Ca4BiAs [I4mm] by GGA-PBEsol => lowest optical phonon at the zone centre (negative if imaginary) 70.12 cm⁻¹
Si₂GeSn [P4̄m2, #115], under uniaxial strain of -3% in the [001] direction, other dimensions fixed by GGA-PBEsol => lowest optical phonon at the zone centre (negative if imaginary) 61.97 cm⁻¹
AuPd [R3̄m, #166], +1.6% (0001) biaxial strain by EAM (force field) => lowest optical phonon at the zone centre (negative if imaginary) 72.91 cm⁻¹
GeSSe, 2D form by PW91 => lowest optical phonon at the zone centre (negative if imaginary) 120.7 cm⁻¹
Cu₂HfSc [P4/mmm, #123], +0.5% [100] uniaxial strain by GGA-PBEsol => lowest optical phonon at the zone centre (negative if imaginary) 108.2 cm⁻¹
In2GaAs3 [Imm2] by GGA-PBEsol => lowest optical phonon at the zone centre (negative if imaginary) 51.27 cm⁻¹
Ti₂CdGeO₆ [R3, #146] by SevenNet-l3i5 (machine-learned potential) => lowest optical phonon at the zone centre (negative if imaginary) 92.99 cm⁻¹
barium zinc fluoride [Cmc2₁, #36], +0.5% [100] uniaxial strain by r²SCAN => lowest optical phonon at the zone centre (negative if imaginary) 53.58 cm⁻¹, mean electronic relative permittivity 2.409, long-wavelength refractive index (mean over directions) 1.552; vs observed: unstrained BaZnF4 (Cmc21): refractive index 1.49 (at 1060 nm, least principal value)
Pt5IrGe2Si [Pm] by MACE-MPA-0 (machine-learned potential) => lowest optical phonon at the zone centre (negative if imaginary) 25.36 cm⁻¹
lead zirconate titanate 50/50 [Pmm2, #25] by GGA-PBE => lowest optical phonon at the zone centre (negative if imaginary) 45.20 cm⁻¹, mean electronic relative permittivity 6.145, long-wavelength refractive index (mean over directions) 2.479; vs observed: PbZr0.5Ti0.5O3 (alloy, P4mm): refractive index 2.54 (film, ellipsometry at 633 nm); PbZr0.5Ti0.5O3 (perovskite, P4mm): electronic permittivity 5.64 (film, spectroscopic ellipsometry)
GaInAs₂ [P3m1, #156] by MACE-MPA-0 (machine-learned potential) => lowest optical phonon at the zone centre (negative if imaginary) 51.19 cm⁻¹
Rb₃BrI₂ [P4/mmm, #123] by LDA => lowest optical phonon at the zone centre (negative if imaginary) 33.19 cm⁻¹
Be3CS [P3m1], -1.2% biaxial strain in the (0001) plane by PBE+D3(BJ) => lowest optical phonon at the zone centre (negative if imaginary) 135.5 cm⁻¹, mean electronic relative permittivity 8.594
tetragonal hafnium dioxide, -2.4% (001) biaxial strain by GGA-PBEsol => lowest optical phonon at the zone centre (negative if imaginary) 115.4 cm⁻¹, mean electronic relative permittivity 5.131; vs observed: unstrained HfO2 (phase not stated): electronic permittivity 4 (from refractive index squared)
TlScS₂ [P6₃/mmc, #194] by GGA-PBE => lowest optical phonon at the zone centre (negative if imaginary) 32.40 cm⁻¹, mean electronic relative permittivity 8.655, long-wavelength refractive index (mean over directions) 2.942
Na2TiMoO6 [R3] by PET-OMAD-S (machine-learned potential) => lowest optical phonon at the zone centre (negative if imaginary) 81.34 cm⁻¹
omeiite (OsAs2) [Pnnm], +1% biaxial strain in the (010) plane by GGA-PBEsol => lowest optical phonon at the zone centre (negative if imaginary) 128.6 cm⁻¹
aluminium nitride by LDA => lowest optical phonon at the zone centre (negative if imaginary) 238.2 cm⁻¹, mean electronic relative permittivity 4.495; vs observed: electronic permittivity 4.6
barium tellurate [F4̄3m, #216] by GGA-PBEsol => lowest optical phonon at the zone centre (negative if imaginary) -199.9 cm⁻¹
B2 ZrCu, -1.5% (111) biaxial strain by EAM (force field) => lowest optical phonon at the zone centre (negative if imaginary) 188.3 cm⁻¹
Al2AsP [R3m], +1.5% biaxial strain in the (11-20) plane by GGA-PBEsol => lowest optical phonon at the zone centre (negative if imaginary) 62.52 cm⁻¹, mean electronic relative permittivity 9.002, long-wavelength refractive index (mean over directions) 3.000
ZnMgO₂ [P3m1, #156], +2.4% (0001) biaxial strain by RPBE => lowest optical phonon at the zone centre (negative if imaginary) 154.0 cm⁻¹
ZnCdBeTe₃ [P3m1, #156] by SevenNet-0+D3(BJ) (machine-learned potential) => lowest optical phonon at the zone centre (negative if imaginary) 26.47 cm⁻¹
WTiC [P3m1, #156], under 5 GPa pressure by r²SCAN => lowest optical phonon at the zone centre (negative if imaginary) 185.2 cm⁻¹